First-principles data

Experiment gives Ga3Co (P42/mnm) a formation enthalpy of -117.6 kJ/mol (powder, 298 K, direct synthesis calorimetry). Calculations on Ga3Co in P4_2/mnm with DFT (r2SCAN) yield an E_f of -0.19 eV per atom.
With PBE+D3, we obtain for epsilon-tellurium tetraiodide a V/N of 41.1 A^3/atom.
Calculations on V5Si3 in I4/mcm with hybrid DFT (HSE06) yield a spin contribution to the V magnetic moment of 0.00 μ_B.
With BEEF-vdW, we obtain for marcasite-type iron diselenide an isotropic shear modulus of 86.9 GPa, an isotropic Young's modulus of 206 GPa, a Poisson coefficient ν in the isotropic approximation of 0.184, an elastic constant C11 of 206 GPa, an elastic constant C12 of 37.0 GPa and an elastic constant C13 of 74.5 GPa.
Calculations on CsLaP4O12 in P21 with HSE06+D3 yield a lattice constant a of 7.210 Å, a b-axis length of 9.249 Å, a c-axis length of 8.785 Å and a β angle of 99.17 degrees.
Experiment gives Mg2Ge (Fm-3m) a Debye temperature of 363 K (300 K). With HSE06+D3, we obtain for antifluorite magnesium germanide in Fm-3m a θD of 483 K.
Experimentally, NaClO3 (P213) has a formation enthalpy of -358 kJ/mol. Calculations on cubic sodium chlorate with MACE-MPA-0 (a learned potential that was trained on PBE), at its own relaxed structure and not DFT's yield an E_f of -0.61 eV per atom.
Calculations on Heusler InHfPd2 with r2SCAN+D4 yield an E_f of -0.74 eV per atom.
With PBE+D3, we obtain for Mn5Si3O12 in Ia-3d (remark: D3 may have made this false; in its own antiferromagnetic order) a net spin moment of 0.00 μB per atom.
In the lab, ZnAl2O4 (Fd-3m) shows a C44 of 139 GPa (spinel, single crystal, 298 K, Brillouin scattering). With r2SCAN+D4, we obtain for ZnAl2O4 spinel in Fd-3m an elastic constant C33 of 310 GPa, an elastic constant C44 of 150 GPa and an elastic constant C66 of 150 GPa.
When MgF2 (P42/mnm) is measured, the shear modulus is 54.5 GPa (polycrystal), the Young's modulus is 114 GPa (polycrystal), the Poisson's ratio is 0.27, the C11 is 137 GPa (tetragonal, single crystal, 298 K), the C12 is 88 GPa (single crystal) and the C13 is 62 GPa (single crystal). With optB88-vdW, we obtain for rutile magnesium fluoride in P4_2/mnm an isotropic shear modulus of 51.7 GPa, an isotropic Young's modulus of 132 GPa, a Poisson coefficient ν in the isotropic approximation of 0.277, an elastic constant C11 of 134 GPa, an elastic constant C12 of 90.2 GPa and an elastic constant C13 of 60.8 GPa.
Experimentally, V4KO10 (Cmcm) has a = 3.678, b = 11.612, c = 18.633 Å (diffraction, on the paper's own axes). With DFT (PBE), we obtain for V4KO10 in Cmcm a lattice constant a of 3.658 Å, a b-axis length of 11.441 Å and a c-axis length of 20.171 Å.
In experiments on Fe2B2O5 (P-1), a = 3.239, b = 6.168, c = 9.387 Å (single crystal, single-crystal X-ray diffraction, on the paper's own axes). With BLYP, we obtain for iron pyroborate (Fe2B2O5) in P-1 a lattice constant a of 3.219 Å, a b-axis length of 6.427 Å, a c-axis length of 9.328 Å, a unit cell angle ∠(b, c) of 103.92 degrees, a β angle of 90.17 degrees and an angle between the a and b axes of 92.05 degrees.
With vdW-DF2, we obtain for PbHfO3 in Pbam an elastic constant C33 of 230 GPa, an elastic constant C44 of 71.3 GPa and an elastic constant C66 of 74.6 GPa.
When UO2 (Fm-3m) is measured, the formation enthalpy is -259.2 kcal/mol (fluorite, 298 K). With RPBE, we obtain for uraninite (uranium dioxide) an E_f of -3.09 eV per atom.
In the lab, BP (F-43m) shows a = 4.538 Å (zinc blende, single crystal, 100 K, single-crystal XRD). With B3LYP, we obtain for zinc blende boron phosphide a lattice constant a of 4.562 Å.